Relaxed structures from a DFT study of a vacancy on Zr's site in ZrO2 (P21/c)

They can include metastable forms, forms that only their symmetry keeps from distorting, and reference structures, such as a clean host or a free molecule. Many lattices were held, and may come from another functional.

A supercell with the defect (48 O and 23 Zr atoms, charge -4), relaxed in r2SCAN:
71
Lattice="6.0116 -5.229 -5.2649 6.0116 5.229 -5.2649 9.4467 0 5.2437" pbc="T T T"
O 11.156 1.463 -7.865
O 11.713 -1.472 -7.725
O 8.468 0.813 -7.052
Zr 15.279 -0.211 -6.887
Zr 10.325 -0.197 -6.84
O 13.638 0.837 -6.787
Zr 12.474 2.35 -6.388
Zr 7.332 2.422 -6.356
Zr 7.382 -2.888 -6.271
O 14.249 -1.825 -6.1
O 9.108 -1.733 -6.129
O 9.119 3.436 -6.123
O 16.082 1.29 -5.372
O 10.935 1.231 -5.325
O 6.193 3.858 -5.296
O 16.537 -1.267 -5.152
O 6.264 -1.256 -5.15
O 11.444 -1.267 -5.14
O 8.086 -3.33 -4.434
O 8.074 1.774 -4.425
O 13.195 1.843 -4.337
Zr 9.777 -2.406 -4.194
Zr 14.999 -2.407 -4.161
Zr 14.98 2.842 -4.179
Zr 4.76 -2.5 -4.147
Zr 9.828 2.872 -4.143
Zr 6.914 0.218 -3.747
Zr 12.057 0.229 -3.734
Zr 17.206 0.222 -3.741
O 8.697 -0.79 -3.471
O 13.818 -0.841 -3.492
O 18.946 -0.831 -3.52
O 8.794 4.348 -3.441
O 5.347 1.296 -2.766
O 15.611 1.361 -2.753
O 10.497 -3.871 -2.747
O 10.479 1.359 -2.724
O 16.108 -1.366 -2.522
O 5.899 -1.337 -2.536
O 10.984 -1.332 -2.508
O 11.1 3.87 -2.528
O 12.812 -4.362 -1.809
O 2.548 0.831 -1.803
O 7.657 0.852 -1.79
O 12.81 0.86 -1.794
Zr 4.28 -0.252 -1.549
Zr 9.406 -0.211 -1.533
Zr 14.554 -0.242 -1.527
Zr 11.635 -2.844 -1.107
Zr 6.46 2.401 -1.109
Zr 11.647 2.426 -1.107
O 8.239 -1.752 -0.842
O 13.342 -1.719 -0.848
O 13.322 3.536 -0.839
O 15.079 -3.844 -0.274
O 15.206 1.235 -0.129
O 4.914 1.257 -0.121
O 10.074 1.271 -0.119
O 5.408 -1.256 0.095
O 10.56 -1.246 0.092
O 12.373 -3.465 0.825
O 12.419 1.766 0.819
O 7.23 1.76 0.86
Zr 14.194 2.905 1.077
Zr 6.052 0.211 1.549
Zr 11.268 0.219 1.5
O 12.993 -0.887 1.777
O 7.837 -0.817 1.788
O 9.689 1.317 2.469
O 10.167 -1.351 2.68
Zr 8.6 -0.202 3.75

A supercell with the defect (48 O and 23 Zr atoms, charge -4), relaxed in HSE06:
71
Lattice="6.0068 -5.2037 -5.2576 6.0068 5.2037 -5.2576 9.4308 0 5.2269" pbc="T T T"
O 11.145 1.454 -7.864
O 11.679 -1.473 -7.719
O 8.465 0.828 -7.077
Zr 15.261 -0.215 -6.9
Zr 10.302 -0.198 -6.846
O 13.663 0.887 -6.846
Zr 12.461 2.334 -6.392
Zr 7.321 2.405 -6.354
Zr 7.373 -2.878 -6.271
O 14.203 -1.78 -6.074
O 9.078 -1.697 -6.109
O 9.092 3.436 -6.108
O 16.07 1.284 -5.382
O 10.933 1.218 -5.335
O 6.171 3.826 -5.303
O 16.506 -1.269 -5.156
O 6.249 -1.26 -5.145
O 11.42 -1.27 -5.138
O 8.101 -3.349 -4.472
O 8.08 1.729 -4.46
O 13.194 1.798 -4.372
Zr 4.749 -2.494 -4.153
Zr 9.761 -2.398 -4.207
Zr 14.974 -2.398 -4.174
Zr 9.813 2.846 -4.156
Zr 14.958 2.825 -4.192
Zr 17.181 0.217 -3.752
Zr 6.904 0.213 -3.75
Zr 12.041 0.221 -3.738
O 13.778 -0.869 -3.473
O 18.903 -0.85 -3.515
O 8.665 -0.821 -3.453
O 8.759 4.274 -3.421
O 10.491 -3.86 -2.766
O 5.345 1.281 -2.778
O 15.592 1.348 -2.771
O 10.473 1.344 -2.74
O 16.074 -1.358 -2.535
O 5.882 -1.33 -2.537
O 10.959 -1.327 -2.51
O 11.076 3.852 -2.535
O 12.805 -4.321 -1.845
O 2.555 0.845 -1.833
O 7.663 0.879 -1.829
O 12.803 0.873 -1.825
Zr 4.268 -0.255 -1.562
Zr 9.388 -0.213 -1.547
Zr 14.529 -0.247 -1.542
Zr 11.62 -2.834 -1.118
Zr 6.449 2.386 -1.118
Zr 11.631 2.412 -1.118
O 8.204 -1.708 -0.823
O 13.309 -1.695 -0.84
O 13.283 3.541 -0.83
O 15.061 -3.824 -0.301
O 15.19 1.222 -0.15
O 4.913 1.249 -0.141
O 10.064 1.266 -0.141
O 5.384 -1.256 0.088
O 10.534 -1.246 0.08
O 12.365 -3.475 0.785
O 7.234 1.717 0.818
O 12.409 1.734 0.781
Zr 14.163 2.887 1.054
Zr 6.043 0.205 1.534
Zr 11.249 0.213 1.483
O 12.959 -0.906 1.774
O 7.805 -0.846 1.799
O 9.676 1.303 2.441
O 10.141 -1.345 2.66
Zr 8.578 -0.207 3.725
